First-principles data

Compound  Symmetry  System  Functional  Volume [Å³ per atom]  observed
Pd2Si  P-62m  -  DFT (PBEsol)  14  volume 13.94 Å³/atom (diffraction)
hexagonal manganese monoantimonide  -  biaxial ε∥ = -1%, (0001) plane  DFT (PBE)  20  unstrained MnSb (P63/mmc): volume 21.57 Å³/atom (diffraction)
ordered AlAs0.5Sb0.5  P3m1  -  LDA+SOC  25  -
MnFeNi6  Fm-3m  -1.5% biaxial strain in the (001) plane  MEAM (force field)  11  -
SrMgHfTiO6  F-43m  -  SevenNet-0 (machine-learned potential)  13  -
ordered Sn0.5Ge0.5O2  Cmmm  -  DFT (PBEsol)  11  -
Ag3Cu3Al2  R-3m  -  EAM (force field)  15  -
rock-salt tin antimonide  -  -  SevenNet-l3i5 (machine-learned potential)  30  volume 28.79 Å³/atom (diffraction)
YScIn2N4 (yttrium scandium indium nitride)  Pmmm  uniaxial [001] strain of +1%  DFT (PBEsol)  13  -
HfPtS4 (hafnium platinum sulfide)  P2/m  -  r2SCAN+rVV10  21  -
ordered W0.5Mo0.5O3  P4/mmm  P4/mmm chemical order, 67% hetero-pairs  DFT (PBE)  14  -
Cu5FeSe6  P3m1  +1.5% biaxial strain in the (0001) plane  DFT (PBEsol)  19  -